* Ru5Sc6 [Immm, #71]: DFT (r2SCAN) heat of formation -0.50 eV atom⁻¹
* CaAl2H8 [P21/c]: hybrid DFT (HSE06) heat of formation -0.20 eV atom⁻¹
* ordered BeGe0.5Si0.5As2 [I-4, #82]: r2SCAN+rVV10 heat of formation -0.27 eV atom⁻¹
* SrBiO5N [Cmcm, #63]: DFT (r2SCAN) heat of formation -1.49 eV atom⁻¹
* Sn15HfO32 [Fmmm, #69]: r2SCANh heat of formation -1.98 eV atom⁻¹
* ordered Sr0.75Ca0.25TiO3 [C2, #5]: DFT (r2SCAN) heat of formation -3.44 eV atom⁻¹
* FeTb2C4 [Ibam, #72]: r2SCAN+rVV10 heat of formation -0.38 eV atom⁻¹
* rhombohedral LaOF: vdW-DF3-opt2 heat of formation -4.04 eV atom⁻¹ [measured: formation enthalpy -1211 kJ/mol (powder, 298 K, oxide melt drop solution calorimetry)]
* InHg2AgS4 [I-4, #82]: r2SCAN+rVV10 heat of formation -0.37 eV atom⁻¹
* Mo2W5V4 [C2/m, #12]: DFT (r2SCAN) heat of formation -0.07 eV atom⁻¹
* ZrIr7 [Fm-3m]: DFT (r2SCAN) heat of formation -0.39 eV atom⁻¹
* MoTaTe4 [Pmn21, #31]: DFT (r2SCAN) heat of formation -0.35 eV atom⁻¹
* Sc7ZrB16 [P6/mmm]: DFT (r2SCAN) heat of formation -0.93 eV atom⁻¹
* HfNbC [Pmn21]: DFT (r2SCAN) heat of formation -0.63 eV atom⁻¹
* Mo2NbTi2 [R-3m, #166]: DFT (r2SCAN) heat of formation -0.11 eV atom⁻¹
* Ag8LuLa7O16 [P-1, #2]: r2SCANh heat of formation -2.39 eV atom⁻¹